Calculations on LuZnSn2 (P4/nmm) with r²SCAN yield a calculated band gap Eg of 0.00 eV. With HSE, we obtain for Na3NpHf2N6 (C2/m) a calculated band gap Eg of 1.97 eV. With r2SCAN+rVV10, we obtain for C11H13N3O9Zn (P-1) a calculated band gap Eg of 3.67 eV. Calculations on Ba2Mn2AlF11 (P32) with HSE yield a calculated band gap Eg of 5.31 eV. Calculations on CaY3Co (C2/m) with r²SCAN yield a calculated band gap Eg of 0.00 eV. With r²SCAN, we obtain for Nb2VW (Fm-3m) a calculated band gap Eg of 0.00 eV. Calculations on SrRhIrP2 (I-4m2) with r²SCAN yield a calculated band gap Eg of 0.00 eV. Calculations on Dy2NiMnO6 double perovskite with HSE (remark: 4f levels left out) yield a calculated band gap Eg of 3.07 eV. Calculations on Na3RhH4 (Cmcm) with HSE yield a calculated band gap Eg of 1.50 eV. With HSE, we obtain for Bi3O2(AsO4)2 (P-1) a calculated band gap Eg of 2.20 eV. Calculations on Cr5O8 (C2/m) with HSE yield a calculated band gap Eg of 0.35 eV. Calculations on Ti5IrPd4 (P4/mmm) with r²SCAN yield a calculated band gap Eg of 0.00 eV. Calculations on RhAsS (Pmn21) with HSE yield a calculated band gap Eg of 0.82 eV. Measurements on RhAsS (phase not stated) find a band gap of 1.2 eV. Calculations on Sc4IrAu3 (P4/mmm) with r²SCAN yield a calculated band gap Eg of 0.00 eV. With HSE, we obtain for NiMn2N2 (I4/mmm) a calculated band gap Eg of 0.00 eV. With HSE, we obtain for Rb2Cd(SeO3)2 (R-3m) a calculated band gap Eg of 5.44 eV. When Rb2Cd(SeO3)2 (R-3m) is measured, the band gap is 4.75 eV (powder, UV-vis diffuse reflectance).